Compound & Symmetry & System & Method & Remark & Result & experimental value \\
\hline
ScIn3AlN5 & Imm2 & +1% biaxial strain in the (001) plane & DSH & - & calculated lowest direct bandgap 1.831 eV & - \\
TiCo5Al4 & P4/mmm & +3% uniaxial strain along [110], other dimensions held & DFT (PBEsol) & - & average nearest-neighbor distance 2.463 Å; minimum first-shell distance around Al 2.455 Å; maximum first-shell bond length around aluminum 2.920 Å & - \\
Au$_5$Li$_4$ & I4/mmm & - & PET-OMat-S (machine-learned potential) & - & formation energy -0.44 eV/atom & - \\
Fe$_4$GaAl$_5$ & P4/mmm & antiferromagnetic order between adjacent (110) planes & HSE06 hybrid DFT & - & calculated energy band gap 0.00 eV & - \\
Li$_2$SiTeO$_6$ & R3 & - & mBEEF & - & directionally averaged hole effective mass (harmonic mean) 3.472 m_e & - \\
Hf$_2$NbMo$_3$ & R-3m & - & PBEsol+DMFT & - & maximum PM-phase persistent d-shell moment 0.059 μB; instantaneous d-shell moment (maximum over sites) 1.764 μB; QP mass enhancement 1.066 & - \\
Pb$_3$Sn$_2$HgTe$_6$ & C2/m & - & PET-MAD-S 1.6 (machine-learned potential) & - & incompressibility 39 GPa & - \\
Ta$_5$VPtSb & Pmm2 & - & DFT (PBEsol) & - & longitudinal sound speed in the polycrystalline material 4.397 km/s; isotropic aggregate V$_S$ 2.043 km/s; Θ$_D$ (elastic) 266.4 K & - \\
CaMg2Ge2 & I4/mmm & on the lattice of BaMg2Ge2 & HSE06 hybrid DFT & - & calculated energy band gap 0.00 eV & - \\
Sc$_4$PtAu$_2$Ga & R-3m & with the lattice vectors of Sc$_4$PtCu$_2$Ga & DFT (PBEsol) & - & incompressibility 154 GPa & - \\
S & P3$_2$21 & - & PET-MAD-S 1.6 (machine-learned potential) & without LO-TO splitting & highest optical phonon frequency at Γ 467 cm^-1 & S (Fddd): highest zone-centre phonon 477 cm⁻¹ (the highest of the modes with A_g symmetry, below 20 K, by vibrational spectroscopy) \\
RhAgNiAl5 & P3m1 & at 6 GPa & HSE12s & - & calculated energy band gap 0.00 eV & - \\